DFT results

We ran PET-OMat-S (machine-learned potential) on tetragonal Al8Ag2Ni3Rh3 in P4/mmm and found that its Hill shear modulus is 55.99 GPa, its polycrystalline Young's modulus (Hill) is 149.2 GPa, its C11 is 249.4 GPa, its C12 is 67.18 GPa, its C13 is 134.0 GPa and its C33 is 168.7 GPa.
We ran hybrid DFT (HSE06) on monoclinic CrSBr in C2/m and found that its calculated Eg is 2.14 eV. Experiment gives CrSBr (Pmmn) an optical gap of 1.34 eV (295 K, exciton resonance from polarised reflectance).
When rhombohedral Al7Sb5As2 in R3m (+1% (0001) biaxial strain) is calculated with hybrid DFT (HSE06), the calculated Eg is 1.08 eV.
We ran DFT (r2SCAN) on Sn5Pb4Si3 in P3m1 and found that its atomic volume is 33.0 Å^3/atom.
When RbMg4PAs2 in P4/mmm is calculated with AM05, the bulk modulus is 26 GPa.
When monoclinic Ag3CuBa2O4 in C2/m (+2.4% (001) biaxial strain) is calculated with DFT (PBEsol), the atomic volume is 17.9 Å^3/atom.
When tetragonal Al4Nb2La in I4/mmm is calculated with LDA+U, the density of electronic states g(E) within roughly 0.2 eV on either side of the Fermi level is 0.774 states/eV per atom.
When TiSn3S7Se in R3m (-2% uniaxial strain along [0001]) is calculated with hybrid DFT (HSE06), the calculated smallest valence-to-conduction band gap at the same k-point is 1.301 eV, the strain energy per atom is 2.599 meV atom⁻¹ and the uniaxial tensile stress (negative in compression) is -1.705 GPa.
We ran hybrid DFT (HSE06) on orthorhombic Ag2GeSSe2 in Cmc21 (-1.2% (001) biaxial strain) and found that its distance from Ag to its farthest first-shell neighbor is 2.726 Å and its ε⊥ (normal to the (001) plane) is 1.034 %.
We ran EV93 on triclinic C6H10N4O in P-1 (pressure: 1 GPa) and found that its calculated smallest valence-to-conduction band gap at the same k-point is 4.025 eV.
We ran r2SCAN+rVV10 on C2H7N3O2 in P-1 (at 2 GPa) and found that its average electron effective mass is 2.86 m_0.
When cubic SnSc4Te3 in Pm-3m is calculated with DFT (PBEsol), the density of electronic states g(E) within roughly 0.2 eV on either side of the Fermi level is 0.483 states/eV per atom, the Hill shear modulus is 36.09 GPa, the polycrystalline Young's modulus (Hill) is 92.50 GPa, the C11 is 172.7 GPa, the C12 is 19.46 GPa and the C44 is 20.63 GPa.
When trigonal Ni7PdGe4 in P-3m1 is calculated with SevenNet-0 (machine-learned potential) (remark: without LO-TO splitting), the ω_max(Γ) is 257 1/cm.
We ran GW (G0W0 from PBEsol) on rhombohedral Sn2O3H2 in R-3 and found that its calculated Eg is 3.92 eV.
When Rb2AuNiF6 in Fm-3m is calculated with DFT (r2SCAN) (remark: doubtful), the mean distance d_avg of the 6 nearest atoms from the Au site is 2.285 Å.
When orthorhombic CoVGe in Pnma (-0.8% (001) biaxial strain) is calculated with DFT (PBEsol), the strain energy per atom is 1.764 meV atom⁻¹ and the mean in-plane stress (negative in compression) is -2.713 GPa.
We ran DFT (LDA) on hexagonal Ni6PtGe in P-6m2 (moments aligned ferromagnetically) (remark: doubtful: it includes the strain energy of another functional's geometry) and found that its E_f is -0.17 eV atom⁻¹.
When Mo4W5 in C2/m is calculated with DFT (r2SCAN), the minimum distance from Mo to its nearest neighbors is 2.733 Å and the distance from Mo to its farthest first-shell neighbor is 2.749 Å.
When tetragonal RuCeSbO in P4/nmm is calculated with DFT (PBEsol), the magnetic moment is 0.18 μ_B/atom.
When rock-salt HgO in Fm-3m (pressure: 16 GPa) is calculated with HSE12s, the calculated Eg is 0.00 eV. When HgO (Pnma) at ambient pressure is measured, the band gap is 1.9 eV (powder).
We ran DFT (r2SCAN) on orthorhombic NiCu3Pd4Mn in Fmm2 and found that its magnetic moment is 0.60 μ_B/atom.
When orthorhombic SnPd in Pnma is calculated with DFT (PBEsol), the atomic volume is 19.0 Å^3/atom. When it is measured, the volume is 18.74 Å³/atom (diffraction).
We ran DFT (PBEsol) on vacancy-ordered double perovskite Rb2SeBr6 (uniaxial strain ε = +1.2% along [111]) (remark: doubtful) and found that its hole conductivity effective mass (directional harmonic mean) is 1.003 m_0.
When orthorhombic NiCoFe2Ge8 in Immm is calculated with hybrid DFT (HSE06), the density of electronic states g(E) within roughly 0.4 eV on either side of the Fermi level is 0.204 states/eV per atom, the spin polarization near EF is 14.03 % and the largest atomic spin magnetic moment is 1.441 μB.
When orthorhombic ordered MgS0.25Se0.75 in Pmm2 is calculated with DFT (r2SCAN), the crystal density is 3.000 g/cm^3, the average nearest-neighbor distance is 2.517 Å, the a is 4.154 Å, the b-axis lattice constant is 8.319 Å, the cell parameter along the c axis is 5.866 Å and the mean distance d_avg of the 4 nearest atoms from the Mg site is 2.545 Å.
We ran r2SCAN+D4 on tetragonal GaCu2AgTe4 in I-42m and found that its density of electronic states g(E) within roughly 0.2 eV on either side of the Fermi level is 0.606 states/eV per atom.
We ran WC on cubic Tl3SbBr6 in Fm-3m and found that its E_f is -0.88 eV atom⁻¹.
When trigonal Sn3Hf2Se10 in P-3m1 is calculated with HSE06+D3(BJ), the calculated Eg is 1.17 eV.
When tetragonal TiHfCa2O6 in I4/m (uniaxial strain ε = +0.8% along [100]) is calculated with vdW-DF2, the calculated smallest valence-to-conduction band gap at the same k-point is 2.780 eV.
When orthorhombic Ti4MgCaO10 in Amm2 (+1% strain along [001], no Poisson relaxation) is calculated with r2SCAN+D3(BJ), the hole conductivity effective mass (directional harmonic mean) is 2.364 m_0, the strain energy per atom is 0.542 meV atom⁻¹ and the uniaxial tensile stress (negative in compression) is 1.252 GPa.
When orthorhombic Al2Li2SeS3 in Amm2 (50% unlike-species pairs, P1 ordering) is calculated with SG4, the average electron effective mass is 0.29 m_0.
When Nb5S2 in I4/mmm is calculated with rVV10, the atomic volume is 17.9 Å^3/atom.